DFT results

| formula | space group | experimental value | theory | calculated bandgap [eV] |
|---|---|---|---|---|
| Tl3Cr2UTe6 | C2/m, #12 | - | HSE06 hybrid DFT | 0.00 |
| Am2TiO3 | Immm, #71 | - | HSE06 hybrid DFT | 0.00 |
| Cu2U3S7 | P6_3, #173 | - | HSE06 hybrid DFT | 1.28 |
| FeNiPd | I4mm | - | HSE06 hybrid DFT | 0.00 |
| TiAuGa2 | Cmcm, #63 | - | r2SCAN meta-GGA | 0.00 |
| CsCuScF6 | Imma | - | HSE06 hybrid DFT | 4.59 |
| Y5HfAs6 | C2/m, #12 | - | r2SCAN meta-GGA | 0.00 |
| YMg3Ru | P2_1/m, #11 | - | r2SCAN meta-GGA | 0.00 |
| SiH3I | P2_1/c, #14 | - | r²SCAN+rVV10 | 4.43 |
| FeRh2Se4 | C2/m, #12 | - | HSE06 hybrid DFT | 0.62 |
| K5PuO6 | C2/m, #12 | - | HSE06 hybrid DFT | 3.54 |
| Zn3MnO4 | I-42m | - | HSE06 hybrid DFT | 1.78 |
| Rb2NiTiS4 | P-1, #2 | - | HSE06 hybrid DFT | 2.54 |
| K2ZnGeF6 | R-3 | - | HSE06 hybrid DFT | 4.85 |
| CuCr3(PO4)4 | Pm, #6 | - | r²SCAN+U | 0.38 |
| Ba2BiVO6 | Cmc2_1, #36 | - | HSE06 hybrid DFT | 4.03 |
| Ba2CaWO6 | I4/m | optical gap 3.6 eV (at room temperature, from the onset of optical absorption) | HSE06 hybrid DFT | 4.35 |
| SrGaSbO | P6_3mc, #186 | - | HSE06 hybrid DFT | 1.68 |
| HfZn | Pm-3m, #221 | - | r2SCAN meta-GGA | 0.00 |
| Sr3YRhO6 | R-3c, #167 | - | GW (G0W0 from r²SCAN) | 4.26 |
| Fr2NaAcF6 | Fm-3m, #225 | - | HSE06 hybrid DFT | 7.75 |
| In(TeO3)F | P2_1/c, #14 | - | GW (G0W0 from r²SCAN) | 5.61 |
| KSrRu2O8 | C2/m, #12 | - | HSE06 hybrid DFT | 0.00 |
| FeV2Se4 | C2/m, #12 | - | HSE06 hybrid DFT | 0.83 |